NiPtFe$_{2}$ (Cmmm, no. 65) | PBE | formation energy per atom: -0.14 eV/atom
Cd2STe (P-4m2), +1.5% biaxial strain in the (110) plane | LDA | volume: 27.9 A^3/atom
VTi$_{3}$O$_{8}$ (P$\bar{4}$m2, no. 115), +3% uniaxial strain parallel to [001] | LDA (remark: doubtful: the average over energy may be far from the value at the Fermi level itself, and can even change the other way) | D(E) averaged from about 0.4 eV below to about 0.4 eV above E$_{F}$: 0.244 states/eV per atom | spin polarisation in the vicinity of the Fermi level: 85.31 %
ordered Sc$_{0.5}$Al$_{0.5}$N (R$\bar{3}$m, no. 166), (11$\bar{2}$0) biaxial strain, ε = -1% | PBE | wavenumber of the lowest-lying optical phonon at the Brillouin zone centre (negative if imaginary): 212.3 cm^-1
hafnium oxide (HfO$_{2}$) (P3$_{1}$21, no. 152) | PBEsol (remark: doubtful) | harmonic average of the effective mass of holes over crystal directions: 1.989 mₑ
bismuth tellurochloride (BiTeCl) (P6$_{3}$mc, no. 186), (0001) biaxial strain, ε = +4.5% | LDA (remark: doubtful) | relative permittivity ε$_{r}$ (electronic contribution, averaged over directions): 10.51 | direction-averaged n(0): 3.242
AlCuNi (I4mm, no. 107) | r2SCAN | calculated E$_{g}$: 0.00 eV
ordered Sn$_{0.5}$Ge$_{0.5}$O$_{2}$ (Pmn2$_{1}$, no. 31) | PBE | electron band mass: 0.18 mₑ
MgCaAsI (Pmm2, no. 25) | PET-MAD-S 1.6 (machine-learned potential) (remark: without LO-TO splitting) | ω$_{max}$(Γ): 335 cm^-1
In2AlGaO6 (Cm), +3% biaxial strain in the (100) plane | WC | calculated direct band gap: 1.664 eV
PtNiPdFe (P4/mmm, no. 123) | EAM (force field) | volume: 13.0 A^3/atom
silver indium sulfide (AgInS$_{2}$) (Aem2, no. 39) | PBEsol | energy relative to the I$\bar{4}$2d ordering: 37.54 meV/atom
InAlN2 (P3m1) | PBEsol | elastic tensor component C$_{33}$: 311.2 GPa | elastic tensor component C$_{44}$: 59.84 GPa
arsenopyrite (iron arsenic sulfide), (100) biaxial strain, ε = -1% | PBEsol (remark: doubtful: the k-points may have missed a band edge, or a crossing of bands) | harmonic average of the effective mass of holes over crystal directions: 0.919 mₑ
sodium trisulfide (Na$_{2}$S$_{3}$) (Cmc2$_{1}$, no. 36) | PBE | volume: 21.9 A^3/atom
AlB$_{3}$N$_{4}$ (P$\bar{4}$m2, no. 115), (110) biaxial strain, ε = +3% | GFN1-xTB (tight binding) | calculated E$_{g}$: 1.63 eV
chalcopyrite silver indium selenide (I$\bar{4}$2d, no. 122) | PBE | mass per unit volume: 5.478 g/cc | ⟨d$_{NN}$⟩: 2.649 Å | a: 6.188 Å | lattice parameter c: 12.05 Å | mean bond length between the Ag site and its 4 nearest neighbours: 2.672 Å; vs experimental value: density = 5.81 g/cm³ (chalcopyrite, X-ray), a = 6.102, c = 11.69 Å (chalcopyrite, 298 K)
Zn$_{7}$MgS$_{6}$Se$_{2}$ (P3m1, no. 156), (0001) biaxial strain, ε = -3% | PBEsol | volume: 19.6 A^3/atom
Zn$_{4}$RbAs$_{3}$ (P4/mmm, no. 123) | PET-OMAD-S (machine-learned potential) | volume: 21.7 A^3/atom; vs experimental value: volume = 22.52 Å³/atom (200 K, diffraction)
CZTSe (Cu$_{2}$ZnSnSe$_{4}$) (I$\bar{4}$2m, no. 121), (001) biaxial strain, ε = +1.2% | PET-OMat-S+D3(BJ) (machine-learned potential) | energy difference ΔE with respect to the unstrained lattice: 1.266 meV/atom | mean in-plane stress (negative in compression): 0.731 GPa
ordered Ga$_{0.5}$Al$_{0.5}$N (P3m1, no. 156) | PBE+D3 | volume: 11.1 A^3/atom
HfLiKN$_{2}$ (P$\bar{4}$m2, no. 115) | PET-OMat-S (machine-learned potential) | G$_{H}$: 24.21 GPa | E$_{VRH}$: 63.86 GPa | elastic tensor component C$_{11}$: 139.5 GPa | elastic tensor component C$_{12}$: 62.27 GPa | elastic tensor component C$_{13}$: 21.52 GPa | elastic tensor component C$_{33}$: 77.84 GPa
Sr2CuTlO5 (P4/mmm), on the lattice of Ba2CuTlO5 | PBE | calculated E$_{g}$: 0.00 eV
In$_{9}$Fe$_{4}$La$_{11}$ (Cmmm, no. 65) | PBE | volume: 27.5 A^3/atom
BiKO$_{2}$ (R$\bar{3}$m, no. 166), at p = 5 GPa | PBEsol | calculated E$_{g}$: 0.87 eV
SnHfGe$_{4}$Si$_{2}$O$_{16}$ (Cm, no. 8), (100) biaxial strain, ε = -3% | PET-OMAD-S (machine-learned potential) | volume: 9.3 A^3/atom
ZrAl$_{2}$SrO$_{6}$ (P4/mmm, no. 123), at p = 4 GPa | PBE | volume: 10.1 A^3/atom
wurtzite beryllium oxide, +1% uniaxial strain parallel to [11$\bar{2}$0] | MACE-MPA-0 (machine-learned potential) | volume: 7.1 A^3/atom; vs experimental value: unstrained BeO (P63mc): volume = 6.90 Å³/atom (diffraction)
ZnSnO$_{2}$ (P4mm, no. 99) | rVV10 | a: 3.920 Å | lattice parameter c: 4.527 Å | mass per unit volume: 5.160 g/cc | ⟨d$_{NN}$⟩: 2.091 Å
V$_{2}$Nb$_{3}$TaC$_{3}$ (Cm, no. 8) | MACE-MPA-0 (machine-learned potential) (remark: without LO-TO splitting) | ω$_{max}$(Γ): 607 cm^-1
Rb2SnI6 (Fm-3m), -1.2% biaxial strain in the (001) plane | PET-MAD-S 1.6 (machine-learned potential) | energy difference ΔE with respect to the unstrained lattice: 0.552 meV/atom | mean in-plane stress (negative in compression): -0.173 GPa
Ru$_{2}$Nb$_{3}$Ta$_{3}$C$_{4}$ (P$\bar{3}$m1, no. 164), -1% uniaxial strain parallel to [1$\bar{1}$00] | MACE-MPA-0 (machine-learned potential) | volume: 13.1 A^3/atom